Calculated properties

Cd6SeS2Te3 (space group #157) by DFT (r2SCAN) -> electron effective mass 0.11 m_0
γ-MgH2, +2% biaxial strain parallel to (001), zero out-of-plane strain by DFT-PBE (remark: doubtful) -> electron effective mass 0.52 m_0
Ge4STe3 (space group #6) by GLLB-SC (remark: doubtful) -> electron effective mass 0.09 m_0
AlGa4As5 (space group #44), -2.25% strain along the [100] axis, no transverse cell relaxation by PBE+D3 -> electron effective mass 0.05 m_0
K2H2OS (space group #6) by DFT-PBEsol -> electron effective mass 0.45 m_0
InAl3N4 (space group #139), [001] axis strained uniaxially by +1.2% by DFT-PBEsol (remark: doubtful: differences from other cells or methods may come from unequal k-meshes, smearings or other settings) -> electron effective mass 0.34 m_0
NbTaY3La3O14 (space group #1), (001) plane strained biaxially by +0.8% by DFT-PBEsol (remark: doubtful) -> electron effective mass 1.58 m_0
SnO2 (space group #152) by DFT-PBE -> electron effective mass 0.37 m_0 [expt.: SnO2 (P42/mnm): electron mass 0.3 m_e (density-of-states)]
AlB2N3 (space group #8), P = 4 GPa by mBJ -> electron effective mass 0.96 m_0
Ti3SiO8 (space group #65), +3.6% shear deformation between [010] and [100] by GFN1-xTB (tight binding) (remark: doubtful) -> electron effective mass 3.02 m_0
Li3AgH8N4 (space group #82) by DFT (LDA) -> electron effective mass 0.51 m_0
Ge3Si3N8 (space group Pm), -2.4% biaxial strain in the (100) plane by PBE+D3(BJ) -> electron effective mass 0.43 m_0
Sc2Zr2O7 (space group Fd-3m) by DFT-PBEsol -> electron effective mass 0.66 m_0
AlGaAs2 (space group #8) by DFT-PBEsol -> electron effective mass 0.07 m_0
Al4SbAs3 (space group #215) by SCAN -> electron effective mass 0.17 m_0
ZnCdTe2 (space group #8) by DFT-PBEsol -> electron effective mass 0.07 m_0
HfAl2SrO6 (space group #155) by DFT-PBEsol -> electron effective mass 0.66 m_0
ReO3-type AlF3, (001) plane strained biaxially by +1% by WC -> electron effective mass 0.59 m_0
SnCd2GeO6 (space group #146), (0001) plane strained biaxially by +1% by DFT-PBEsol -> electron effective mass 0.13 m_0
GaAlN2 (space group #156), [1-100] axis strained uniaxially by -0.5% by optB86b-vdW -> electron effective mass 0.24 m_0
HgMgCl4 (space group #115) by PBE+D3(BJ) -> electron effective mass 0.57 m_0
MoS2, nanosheet, +3% in-plane biaxial strain by DFT-PBE -> electron effective mass 0.39 m_0
AlBAs2 (space group R3m), +3.6% uniaxial strain along [1-100] by GLLB-SC -> electron effective mass 0.09 m_0
TeSMo2O12 (space group #107) by DFT-PBEsol -> electron effective mass 1.49 m_0
NbIn2SbO8 (space group #8) by DFT (r2SCAN) -> electron effective mass 0.38 m_0
Zn5MgO6 (space group #156), lattice fixed to that of CdZn5O6 by DFT-PBE -> electron effective mass 0.16 m_0
α-Ga2O3 (space group #167) by DFT-PBE -> electron effective mass 0.23 m_0 [expt.: Ga2O3 (alpha (corundum, rhombohedral), R-3c): electron mass 0.316 m_e (film, along c, infrared ellipsometry)]
Sn3SSe5 (space group #156) by PBE+D3(BJ) -> electron effective mass 0.28 m_0
InGa5N6 (space group Cm), +3% uniaxial strain along [001], other dimensions held by DFT (LDA) -> electron effective mass 0.14 m_0
rock-salt SrO (space group Fm-3m) by DFT-PBE -> electron effective mass 0.52 m_0 [expt.: electron mass 0.77 m_e (polaron, Hall mobility)]
Na3TaS4 (space group I-43m) by revTPSS -> electron effective mass 1.24 m_0
BN (space group #216) by TASK -> electron effective mass 0.36 m_0